* NbTa₂Te₆ (Cm, monoclinic), (010)-oriented surface, film thickness 3.6 Å: DFT (PBE) average DOS within approximately ±0.2 eV of the Fermi level 0.855 states/eV per atom
* Al₂GaNi₂ (P3m1, trigonal), (11-20)-oriented surface, film thickness 6.0 Å: DFT (PBEsol) surface formation energy 1.8 J m⁻²
* boron arsenide (BAs) (P6₃/mmc, hexagonal), two-dimensional crystal, 2-layer: optB88-vdW IP 5.2 eV
* InBNSb (P3m1), (11-20) surface, 7.2 Å film: rev-vdW-DF2 EA 4.3 eV
* lanthanum monotelluride (LaTe), slab model of the (001) surface, approximately 10 Å thick, with Ce on the outermost La sites: DFT (PBE) average nearest-neighbor distance ⟨dNN⟩ 3.144 Å, distance between the outermost atomic planes 6.779 Å, distance from a substituted site to the nearest host atom in the film 3.034 Å
* TiVO4 (P-421m), (100) surface, 9.2 Å film: DFT (PBE) net magnetic moment μ 0.2 μB/atom
* In₄AgNi₃Co₃Pd (Pm, monoclinic): DFT (r2SCAN) net magnetic moment μ 0.5 μB/atom
* NbFeSb (F-43m), (110) surface, 12.6 Å film: PBEsol+U (remark: doubtful) calculated bandgap energy 0.0 eV; vs observed: bulk NbFeSb (F-43m): band gap 0.41 eV (room-temperature FTIR reflectance)
* α-cristobalite-like carbon dioxide: DFT (r2SCAN) cell parameter a 4.027 Å, c 5.579 Å, calculated density 3.231 g/cm3, average nearest-neighbor distance ⟨dNN⟩ 1.373 Å, minimum interatomic distance 1.373 Å; vs observed: CO2 (dry ice, Pa-3): density 1560 kg/m³, or 1.56 g/cm³
* layered hexagonal AlN (P63/mmc), neutral N vacancy, 48-atom cell, Al-rich: PET-OMat-S (machine-learned potential) formation enthalpy 1.5 eV
* CuNi₂ (I4/mmm, tetragonal), (100)-oriented surface, film thickness 6.2 Å: EAM (force field) surface formation energy 3.0 J m⁻²
* indium bismuthide (InBi), slab model of the (100) surface, thickness ≈ 12 Å: DFT (LDA) (remark: doubtful) average DOS within approximately ±0.2 eV of the Fermi level 0.564 states/eV per atom